DFT results

In the lab, unstrained ZnAl2Se4 (I-4) shows a band gap of 3.52 eV (13 K, optical energy gap). Calculations on defect chalcopyrite zinc aluminum selenide (uniaxial [001] strain of -3%) with DFT-LDA yield a calculated E_g^dir of 1.883 eV.

Calculations on Sr3HfMn2O9 (space group P4mm) (-1.5% (001) biaxial strain) with r2SCAN meta-GGA yield a strain along the (001) plane normal of 1.658 %.

With DFT (PBE), we obtain for Cs2FI (space group R-3m) (at 1.5 GPa) a volume of 38.0 Å3/atom.

With DFT (PBE), we obtain for AgCuO (space group Cmme) an E_f of -0.29 eV per atom.

Calculations on YScIn2N4 (space group P2/m) (+1% uniaxial strain along [100]) with MACE-MPA-0 (machine-learned potential) yield a strain energy of 0.699 meV/atom and a uniaxial normal stress (compression negative) of 1.692 GPa.

Calculations on ordered Ga0.5Al0.5Sb (space group R3m) with DFT (PBE) yield a crystal density of 4.686 g/cm^3, an average nearest-neighbour interatomic distance of 2.694 Å, an a of 4.402 Å, a c-axis lattice parameter of 21.55 Å and an average distance from the Sb site to its 4 nearest neighbors of 2.695 Å.

Calculations on Sr2Pt5Cd5 (space group Amm2) with DFT (PBE) yield a calculated band-gap energy of 0.00 eV.

Calculations on Co3NiSi8 (space group Pmmm) (+1% (001) biaxial strain) with GFN1-xTB (tight binding) yield a strain energy of 1.924 meV/atom and an avg. in-plane stress (+ = tension) of 1.896 GPa.

With DFT-LDA, we obtain for 4H-GeC (space group P63mc) (-2% biaxial strain in the (0001) plane) a volume of 11.0 Å3/atom.

Experimentally, ZnSnAs2 (I-42d) at ambient pressure has a volume of 25.04 Å³/atom (diffraction). Calculations on chalcopyrite zinc tin diarsenide (space group I-42d) (external pressure of 1.5 GPa) with revPBE yield a volume of 26.9 Å3/atom.

Measurements on SiO2 (P3121) find a volume of 12.56 Å³/atom (diffraction). Calculations on silicon(IV) oxide (space group Ima2) with DFT-LDA yield a volume of 17.6 Å3/atom.

Calculations on a sheet of WMoSe4 (+1.6% uniaxial strain along a shortest lattice vector) with GFN1-xTB (tight binding) yield a calculated band-gap energy of 1.55 eV.